At the HSE06+D3 level, beta-O (space group R-3m) (remark: doubtful: the pseudopotential, basis or grid may have caused an error) shows a volume of 19.1 Å³ per atom. According to r2SCAN, AlAg4Sc5 (space group #123) has a volume of 19.8 Å³ per atom. According to r2SCAN+D3(BJ), CO2 (space group #15) (at p = 1.5 GPa) has a volume of 13.3 Å³ per atom. Measurements on CO2 (Pa-3) at ambient pressure find a volume of 14.82 Å³/atom (150 K, diffraction). At the WC level, FeLa3Mg (space group #221) shows a volume of 29.2 Å³ per atom. At the r2SCAN-L level, Al2BN2Sb (space group #156) shows a volume of 13.4 Å³ per atom. According to r2SCAN, NbScCa2O6 (space group #123) has a volume of 12.9 Å³ per atom. At the PBEsol level, Ru5InAl4 (space group P4/mmm) shows a volume of 13.8 Å³ per atom. At the r2SCAN level, Sr4Sn3Si (space group Pmm2) shows a volume of 33.2 Å³ per atom. According to LDA, ordered TiMnCoGa0.5Al0.5 (space group #115) has a volume of 11.7 Å³ per atom. At the PET-MAD-S 1.6 (machine-learned potential) level, Zr3MoC4 (space group R-3m) shows a volume of 12.3 Å³ per atom. At the PBEsol level, MoPt (space group Pmma) (-0.5% uniaxial strain along [100]) shows a volume of 14.8 Å³ per atom. At the r2SCAN level, NaScTe2 (space group P63/mmc) shows a volume of 29.5 Å³ per atom.